First-principles data

[PBEsol] U4Ir4TlIn (space group P4/m): lattice parameter a = 7.652 Å, lattice parameter c = 3.432 Å, D_calc = 16.86 g/cm3, average nearest-neighbour interatomic distance = 2.797 Å, shortest In–X distance (X in the first shell) = 2.951 Å, d_max from In to its first coordination shell = 3.432 Å
[r2SCAN] Fe4Pt5Ni (space group P4/mmm, #123): lattice parameter a = 2.727 Å, lattice parameter c = 18.50 Å, D_calc = 15.18 g/cm3, average nearest-neighbour interatomic distance = 2.668 Å, shortest Pt–X distance (X in the first shell) = 2.642 Å, d_max from Pt to its first coordination shell = 2.727 Å
[r2SCAN] K2CdCl2Br2 (space group I4/mmm): lattice parameter a = 5.206 Å, lattice parameter c = 16.39 Å, D_calc = 3.149 g/cm3, average nearest-neighbour interatomic distance = 2.830 Å
[r2SCAN] Sn5SiGe6 (space group P3m1), -2% biaxial strain in the (0001) plane: lattice parameter a = 4.182 Å, lattice parameter c = 21.12 Å, D_calc = 5.489 g/cm3, average nearest-neighbour interatomic distance = 2.533 Å, shortest Si–X distance (X in the first shell) = 2.517 Å, d_max from Si to its first coordination shell = 2.606 Å
[r2SCAN] Ti3NbAl8 (space group Cm, #8), +2% uniaxial strain along [010]: lattice parameter a = 7.775 Å, unit-cell parameter b = 8.128 Å, lattice parameter c = 6.353 Å, D_calc = 3.931 g/cm3, average nearest-neighbour interatomic distance = 2.712 Å, shortest Ti–X distance (X in the first shell) = 2.697 Å
[HSE06] Mg2PN3 (space group Cmc21, #36), -1.2% biaxial strain in the (100) plane: lattice parameter a = 9.784 Å, unit-cell parameter b = 5.573 Å, lattice parameter c = 4.636 Å, D_calc = 3.195 g/cm3, average nearest-neighbour interatomic distance = 1.769 Å, shortest N–X distance (X in the first shell) = 1.610 Å; vs experiment: Mg2PN3 (Cmc21): a = 9.759, b = 5.635, c = 4.743 Å (diffraction, on the paper's own axes)
[r2SCAN] SrAg2Al3 (space group P6/mmm, #191): lattice parameter a = 5.625 Å, lattice parameter c = 4.414 Å, D_calc = 5.277 g/cm3, average nearest-neighbour interatomic distance = 2.824 Å
[r2SCAN] CuGa2Te4 (space group I-42m, #121), started as Fmm2: lattice parameter a = 5.757 Å, lattice parameter c = 12.44 Å, D_calc = 5.746 g/cm3, average nearest-neighbour interatomic distance = 2.593 Å, shortest Cu–X distance (X any atom) = 2.579 Å